When a (110) film of ScIrGa2 (about 8 Å thick (on the ordered crystal's own axes), with Mg for the outermost Sc) is calculated with GGA-PBEsol, the DOS within ~0.2 eV of E_F is 0.401 states/eV per atom.
When orthorhombic LaAuPt₂ (Cmcm) is calculated with PET-MAD-S 1.6 (machine-learned potential), the bulk modulus B_0 is 117 GPa.
We ran HSE on tetragonal Ba₅O₄ (I4/m) and found that its calculated band gap E_g is 0.0 eV.
We ran GGA-PBEsol on neutral Au on the Sb site (Au_Sb) in tetragonal Au₄In₃Sb (I4/mmm) (32-atom simulation cell, with respect to the elemental phases) (remark: doubtful) and found that its ΔE_f is 0.7 eV.
When monoclinic In₃PSb₂ (Cm) is calculated with optPBE-vdW (remark: doubtful: it includes the strain energy of another functional's geometry), the formation energy is -0.1 eV/atom.
We ran r²SCAN on tetragonal VW₂GeSi₅ (I4mm) and found that its unit-cell edge length a is 3.201 Å and its c-axis length is 23.59 Å.
We ran r²SCAN on Hf-site Nb (Nb_Hf) in cubic HfRhCuZn (F-43m) (1/8 substitution) and found that its substitutional energy is 0.9 eV.
When As substituting for S (site 4 of 6) in CdS (Cm) (1 in 24) is calculated with GGA-PBEsol, the substitutional energy is 2.3 eV.
We ran r2SCAN+rVV10 on W-site Mg (Mg_W) in 2H-tungsten disulfide (1/8 substitution) (remark: doubtful) and found that its total spin magnetic moment of the cell is 0.318 μB and its maximum atom-resolved spin moment is 0.068 μB.
We ran HSE on Zn-site Cu (Cu_Zn) in orthorhombic ScAg₂ZnF₇ (Imm2) (1/4 substitution) and found that its calculated largest E_g near the Fermi energy is 4.023 eV, its calculated energy gap between occupied and unoccupied states is 4.023 eV, its total spin magnetic moment of the cell is 1 μB and its maximum atom-resolved spin moment is 0.848 μB.
When Ge-site Pb (Pb_Ge) in orthorhombic LaIr₂GeP (Cmme) (1/6 substitution) is calculated with GGA-PBEsol, the substitutional energy is 2.0 eV.
We ran PBEsol+D3(BJ) on the (100) surface plane of monoclinic SrCa₄S₅ (C2/m) (film thickness 17.5 Å) and found that its ionization potential is 4.5 eV.
When orthorhombic LaAlGe₂ (Cmcm) is calculated with r²SCAN, the unit-cell edge length a is 4.557 Å, the unit-cell parameter b is 16.36 Å, the c-axis length is 4.842 Å, the D_calc is 5.725 g cm⁻³, the average nearest-neighbor distance is 2.678 Å and the closest atom–atom distance is 2.492 Å.
We ran rVV10 on neutral In on the S site (In_S) (site 2 of 4) in rhombohedral InGa₃S₄ (R3m) (32-atom simulation cell, with respect to the elemental phases) (remark: doubtful) and found that its ΔE_f is 2.8 eV.
We ran HSE on a neutral Li interstitial in Y6ScGaN8 (R-3m) (48-atom cell) and found that its calculated largest E_g near the Fermi energy is 1.278 eV and its calculated energy gap between occupied and unoccupied states is 0.000 eV.
We ran r²SCAN on monoclinic Cd₅S₂Se₃ (C2) and found that its formation energy is -0.8 eV/atom.
When orthorhombic Hf₃AlN (Cmcm) is calculated with mBEEF, the DOS within ~0.4 eV of E_F is 0.488 states/eV per atom.
When monoclinic Nb₂SnO₆ (C2/m) is calculated with SevenNet-l3i5 (machine-learned potential), the G_Hill is 36.50 GPa, the Hill Young's modulus E_H is 96.09 GPa, the highest Γ-point phonon frequency of the simulation cell is 779.6 cm⁻¹, the polycrystalline Poisson's ratio ν (Hill average) is 0.316, the polycrystalline P-wave velocity is 5.236 km s⁻¹ and the isotropic aggregate V_S is 2.715 km s⁻¹.
We ran r²SCAN on O-site F (F_O) (next to 3 Mg and 1 Zn) in orthorhombic MgZnO₂ (Pmc2₁) (1/16 substitution) and found that its calculated largest E_g near the Fermi energy is 1.756 eV and its calculated energy gap between occupied and unoccupied states is 0.000 eV. Experimentally, MgZnO2 (alloy, P63mc) has a band gap of 4.5 eV (film).
We ran GGA-PBEsol on Si-site Ga (Ga_Si) (site 1 of 8) in rhombohedral GeSi₈C (R3m) (1/32 substitution) and found that its substitutional energy is 0.6 eV.
We ran HSE on the (0001) surface plane of rhombohedral Rh₃Al₄ (R-3m) (film thickness 20.2 Å) (remark: doubtful: it includes the strain energy of another functional's geometry) and found that its surface formation energy is 1.6 J/m².
We ran r²SCAN on the (100) surface plane of monoclinic CSi₇ (C2/m) (film thickness 11.2 Å) and found that its surface formation energy is -0.3 J/m².
We ran r²SCAN on N-site P (P_N) (next to 2 Ga, 3 Sc and 1 Y) in monoclinic Y₃Sc₂GaN₆ (Cm) (1/18 substitution) and found that its substitutional energy is 0.5 eV.
We ran r²SCAN on Au substituting for Pt (site 2 of 2) in NbPt3 (Pmmn) (1 in 24) and found that its DOS within ~0.4 eV of E_F is 0.536 states/eV per atom.